{"formula": "GeAs2O7", "sg": "P-1", "xc": "r²SCAN shifted to the HSE06 gap", "long-wavelength limit of the optical refractive index n∞": 1.74, "electronic contribution to the dielectric constant": 3.03, "refractive index n (λ = 589 nm)": 1.76, "long-wavelength refractive-index anisotropy": 0.029, "birefringence (λ = 589 nm)": 0.031, "Vd": 48}
{"formula": "CoSb2S2O4F12", "sg": "P-1", "xc": "r²SCAN+U+rVV10 shifted to the HSE06 gap", "long-wavelength limit of the optical refractive index n∞": 1.55, "electronic contribution to the dielectric constant": 2.41, "refractive index n (λ = 589 nm)": 1.57, "long-wavelength refractive-index anisotropy": 0.139, "birefringence (λ = 589 nm)": 0.150, "Vd": 39}
{"formula": "Tl2VBr5Cl", "sg": "I4mm", "xc": "r²SCAN+U+rVV10 shifted to the HSE06 gap", "long-wavelength limit of the optical refractive index n∞": 2.39, "electronic contribution to the dielectric constant": 5.69, "refractive index n (λ = 589 nm)": 2.87, "long-wavelength refractive-index anisotropy": 0.224, "birefringence (λ = 589 nm)": 0.182, "energy at which direct absorption first reaches 1 per micrometre [eV]": 1.63}
{"formula": "NaBaIF2", "sg": "P4mm", "xc": "r²SCAN+rVV10 shifted to the HSE06 gap", "long-wavelength limit of the optical refractive index n∞": 1.65, "electronic contribution to the dielectric constant": 2.73, "refractive index n (λ = 589 nm)": 1.68, "long-wavelength refractive-index anisotropy": 0.032, "birefringence (λ = 589 nm)": 0.037, "Vd": 35}
{"formula": "NaOsTeO6", "sg": "P312", "xc": "r²SCAN shifted to the HSE06 gap", "long-wavelength limit of the optical refractive index n∞": 2.16, "electronic contribution to the dielectric constant": 4.68, "refractive index n (λ = 589 nm)": 2.42, "long-wavelength refractive-index anisotropy": 0.464, "birefringence (λ = 589 nm)": 0.814, "energy at which direct absorption first reaches 1 per micrometre [eV]": 2.25}
{"formula": "NaCoInF6 (sodium cobalt indium fluoride)", "sg": "P-31c", "xc": "r²SCAN+U shifted to the HSE06 gap", "long-wavelength limit of the optical refractive index n∞": 1.46, "electronic contribution to the dielectric constant": 2.14, "refractive index n (λ = 589 nm)": 1.47, "long-wavelength refractive-index anisotropy": 0.039, "birefringence (λ = 589 nm)": 0.041, "Vd": 68}
{"formula": "SrCa2F7 (strontium calcium fluoride)", "sg": "Cm", "xc": "r²SCAN shifted to the HSE06 gap", "long-wavelength limit of the optical refractive index n∞": 1.64, "electronic contribution to the dielectric constant": 2.68, "refractive index n (λ = 589 nm)": 1.74, "long-wavelength refractive-index anisotropy": 0.443, "birefringence (λ = 589 nm)": 0.652, "energy at which direct absorption first reaches 1 per micrometre [eV]": 2.89}
{"formula": "Pb5Zr3Ti2O15 (lead zirconium titanium oxide)", "sg": "Cm", "xc": "r²SCAN shifted to the HSE06 gap", "long-wavelength limit of the optical refractive index n∞": 2.36, "electronic contribution to the dielectric constant": 5.55, "refractive index n (λ = 589 nm)": 2.44, "long-wavelength refractive-index anisotropy": 0.067, "birefringence (λ = 589 nm)": 0.081, "Vd": 21, "observed": "PbZr0.6Ti0.4O3 (alloy, R3m): refractive index 2.45 (film, at 800 nm, ellipsometry)"}
{"formula": "LuZn3GaO6 (lutetium zinc gallium oxide)", "sg": "R3m", "xc": "r²SCAN shifted to the HSE06 gap", "long-wavelength limit of the optical refractive index n∞": 1.91, "electronic contribution to the dielectric constant": 3.64, "refractive index n (λ = 589 nm)": 1.95, "long-wavelength refractive-index anisotropy": 0.013, "birefringence (λ = 589 nm)": 0.015, "Vd": 25}
{"formula": "Ce2NCl3", "sg": "Ibam", "xc": "r²SCAN+U shifted to the HSE06 gap", "long-wavelength limit of the optical refractive index n∞": 1.95, "electronic contribution to the dielectric constant": 3.82, "refractive index n (λ = 589 nm)": 1.99, "long-wavelength refractive-index anisotropy": 0.034, "birefringence (λ = 589 nm)": 0.038, "Vd": 34}
{"formula": "C4H4IN3", "sg": "Cmce", "xc": "r²SCAN+rVV10 shifted to the HSE06 gap", "long-wavelength limit of the optical refractive index n∞": 1.89, "electronic contribution to the dielectric constant": 3.59, "refractive index n (λ = 589 nm)": 1.95, "long-wavelength refractive-index anisotropy": 0.102, "birefringence (λ = 589 nm)": 0.113, "Vd": 19}
{"formula": "BaSr2Cr2O8", "sg": "C2", "xc": "r²SCAN+U shifted to the HSE06 gap", "long-wavelength limit of the optical refractive index n∞": 2.05, "electronic contribution to the dielectric constant": 4.19, "refractive index n (λ = 589 nm)": 2.28, "long-wavelength refractive-index anisotropy": 0.086, "birefringence (λ = 589 nm)": 0.194, "energy at which direct absorption first reaches 1 per micrometre [eV]": 2.30}
{"formula": "Ba3Er4O9", "sg": "R32", "xc": "r²SCAN shifted to the HSE06 gap", "long-wavelength limit of the optical refractive index n∞": 1.93, "electronic contribution to the dielectric constant": 3.74, "refractive index n (λ = 589 nm)": 1.97, "long-wavelength refractive-index anisotropy": 0.029, "birefringence (λ = 589 nm)": 0.034, "Vd": 37}
{"formula": "PbCrOsO6 (lead chromium osmium oxide)", "sg": "P312", "xc": "r²SCAN shifted to the HSE06 gap", "long-wavelength limit of the optical refractive index n∞": 3.94, "electronic contribution to the dielectric constant": 15.5, "refractive index n (λ = 589 nm)": 2.25, "long-wavelength refractive-index anisotropy": 1.137, "birefringence (λ = 589 nm)": 1.747, "energy at which direct absorption first reaches 1 per micrometre [eV]": 0.74}
{"formula": "Sr2RhRuO8 (strontium rhodium ruthenium oxide)", "sg": "P1", "xc": "r²SCAN shifted to the HSE06 gap", "long-wavelength limit of the optical refractive index n∞": 2.83, "electronic contribution to the dielectric constant": 8.03, "refractive index n (λ = 589 nm)": 3.03, "long-wavelength refractive-index anisotropy": 1.123, "birefringence (λ = 589 nm)": 1.207, "energy at which direct absorption first reaches 1 per micrometre [eV]": 1.49}
{"formula": "Li4Sc3AlSe8 (lithium scandium aluminum selenide)", "sg": "R-3m", "xc": "r²SCAN shifted to the HSE06 gap", "long-wavelength limit of the optical refractive index n∞": 2.66, "electronic contribution to the dielectric constant": 7.06, "refractive index n (λ = 589 nm)": 2.98, "long-wavelength refractive-index anisotropy": 0.201, "birefringence (λ = 589 nm)": 0.401, "energy at which direct absorption first reaches 1 per micrometre [eV]": 2.10}
{"formula": "Nb2Pt3S8", "sg": "Pbam", "xc": "r²SCAN shifted to the HSE06 gap", "long-wavelength limit of the optical refractive index n∞": 3.45, "electronic contribution to the dielectric constant": 11.9, "refractive index n (λ = 589 nm)": 3.37, "long-wavelength refractive-index anisotropy": 0.198, "birefringence (λ = 589 nm)": 0.224, "energy at which direct absorption first reaches 1 per micrometre [eV]": 1.22}
{"formula": "Ti7O13 (titanium oxide)", "sg": "P-1", "xc": "r²SCAN+U shifted to the HSE06 gap", "long-wavelength limit of the optical refractive index n∞": 2.58, "electronic contribution to the dielectric constant": 6.64, "refractive index n (λ = 589 nm)": 2.06, "long-wavelength refractive-index anisotropy": 0.466, "birefringence (λ = 589 nm)": 0.827, "energy at which direct absorption first reaches 1 per micrometre [eV]": 1.39}
{"formula": "SnHPO3", "sg": "Cc", "xc": "r²SCAN+rVV10 shifted to the HSE06 gap", "long-wavelength limit of the optical refractive index n∞": 1.87, "electronic contribution to the dielectric constant": 3.51, "refractive index n (λ = 589 nm)": 1.92, "long-wavelength refractive-index anisotropy": 0.050, "birefringence (λ = 589 nm)": 0.062, "Vd": 25}
{"formula": "TbYO2(O2)", "sg": "Cm", "xc": "r²SCAN shifted to the HSE06 gap", "long-wavelength limit of the optical refractive index n∞": 1.92, "electronic contribution to the dielectric constant": 3.69, "refractive index n (λ = 589 nm)": 1.95, "long-wavelength refractive-index anisotropy": 0.137, "birefringence (λ = 589 nm)": 0.147, "Vd": 48}
{"formula": "RbBaRhH6 (rubidium barium rhodium hydride)", "sg": "F-43m", "xc": "r²SCAN shifted to the HSE06 gap", "long-wavelength limit of the optical refractive index n∞": 1.88, "electronic contribution to the dielectric constant": 3.53, "refractive index n (λ = 589 nm)": 1.93, "Vd": 24, "energy at which direct absorption first reaches 1 per micrometre [eV]": 4.31, "calculated onset energy in excess of the band gap Eg [eV]": 0.07}
{"formula": "AgAsF6", "sg": "Fm-3m", "xc": "r²SCAN shifted to the HSE06 gap", "long-wavelength limit of the optical refractive index n∞": 1.41, "electronic contribution to the dielectric constant": 1.99, "refractive index n (λ = 589 nm)": 1.43, "Vd": 43, "energy at which direct absorption first reaches 1 per micrometre [eV]": 4.42, "calculated onset energy in excess of the band gap Eg [eV]": 0.35}
{"formula": "ZnBeTe2", "sg": "R3m", "xc": "r²SCAN shifted to the HSE06 gap + spin-orbit coupling", "long-wavelength limit of the optical refractive index n∞": 2.66, "electronic contribution to the dielectric constant": 7.07, "refractive index n (λ = 589 nm)": 2.85, "long-wavelength refractive-index anisotropy": 0.030, "birefringence (λ = 589 nm)": 0.037, "energy at which direct absorption first reaches 1 per micrometre [eV]": 2.96}
{"formula": "C6H20N4Si", "sg": "P-1", "xc": "r²SCAN+rVV10 shifted to the HSE06 gap", "long-wavelength limit of the optical refractive index n∞": 1.57, "electronic contribution to the dielectric constant": 2.47, "refractive index n (λ = 589 nm)": 1.59, "long-wavelength refractive-index anisotropy": 0.024, "birefringence (λ = 589 nm)": 0.025, "Vd": 56}